How well do first-principles methods describe K2Zn(SO4)2 (P21/c)?

Volume. Calculations give 14.57 Å³/atom with r²SCAN. Experiment gives 14.58 Å³/atom (293 K, diffraction).